crystal	symmetry	case	method	remark	result	experimental value
SiO2	-	(110)-cut slab, about 12 Å thick	PBEsol	-	ionization potential 8.0 eV	-
B2 AlRu(110) surface	Pm-3m, no. 221	10.5 Å film	MACE-MPA-0 (machine-learned potential)	-	surface energy 2.3 J/m2	-
Ag3GaMg8Li4	Pm-3m, no. 221	-	PET-MAD-S 1.6 (machine-learned potential)	-	bulk modulus 46 GPa	-
Li6TeO6	R-3	(10-11) surface, 15.0 Å film	HSE06@PBE	-	ionization potential 6.3 eV	-
ZrTiCN	P4mm, no. 99	B substituting for C (B_C) (next to 5 Ti and 1 Zr), 1 in 8	LDA	doubtful: it includes the strain energy of another functional's geometry	substitution energy 0.7 eV	-
BiSrBa3Sb	Imm2, no. 44	-	SevenNet-0 (machine-learned potential)	-	bulk modulus 22 GPa	-
Al2SeS	P63mc, no. 186	-	PBE+D3(BJ)	-	electron effective mass 0.49 m_e	-
CrF2(001) surface	P21/c, no. 14	11.8 Å film	PBEsol	-	work function 4.4 eV	-
hcp Al	P63/mmc, no. 194	-	r²SCAN	-	density of states within about 0.4 eV of the Fermi level 0.381 states/eV per atom	-
cubic ReO3	Pm-3m	-	r²SCAN	doubtful	density of states within about 0.4 eV of the Fermi level 0.249 states/eV per atom	-
Ag2LiBr3	P2/m, no. 10	Cd substituting for Ag (Cd_Ag) (site 2 of 3), 1 in 8	PBE	-	theoretical widest gap near the Fermi level 0.484 eV; theoretical gap between filled and empty levels 0.000 eV	-
PtNiO4	P2/m, no. 10	isolated sheet, 1 layer	rev-vdW-DF2	-	formation energy -0.7 eV/atom	-
B20 RuGe(001) surface	-	7.2 Å film	PBEsol	-	work function 4.7 eV	-
In4Sb3P	P-43m, no. 215	-	PBE	-	formation energy -0.1 eV/atom	-
CdZn3S4	Amm2	(010) surface, 4.7 Å film	PBEsol	-	theoretical band gap 0.0 eV	Cd0.25Zn0.75S (alloy, P63mc): band gap 3.2 eV (film, optical absorption)
Cd5S3Se2(11-20) surface	R3m, no. 160	8.5 Å film	PBE	-	electron affinity 4.4 eV	-
Al5Cu4Au(010) surface	Cm, no. 8	6.2 Å film	PET-OMat-S (machine-learned potential)	-	surface energy 1.1 J/m2	-
TlI	Cmcm, no. 63	isolated sheet, 4 layers	r2SCAN+rVV10	-	ionization potential 5.3 eV	TlI (Cmcm): ionisation energy 5.6 eV (p-type)
CuPt-ordered GaInSb2(11-20) surface	R3m, no. 160	9.1 Å film	PBE	-	ionization potential 4.6 eV	-
PdPtSi2(100) surface	Pmn21, no. 31	5.3 Å film	PBE	doubtful: it includes the strain energy of another functional's geometry	surface energy 1.4 J/m2	-
M-type TaLuO4(010) surface	C2/c, no. 15	16.3 Å film	PBE	-	mean distance to the nearest neighbour 1.950 Å; distance between the film's outermost nuclei 15.58 Å; shortest distance between two atoms 1.870 Å	-
Al2CO(11-20) surface	P-6m2, no. 187	5.2 Å film	PBEsol	-	ionization potential 4.9 eV	-
TaSiC2	P63mc, no. 186	neutral native Si interstitial (Si_i), 32-atom cell, from the pure elements	revPBE	doubtful: it includes the strain energy of another functional's geometry	formation energy 2.6 eV	-
BiTeCl	P63mc, no. 186	-	PBE+D3(BJ)	-	formation energy -0.6 eV/atom	formation enthalpy -165.2 kJ/mol, or -0.5709 eV/atom (298 K, from decomposition vapour pressure data)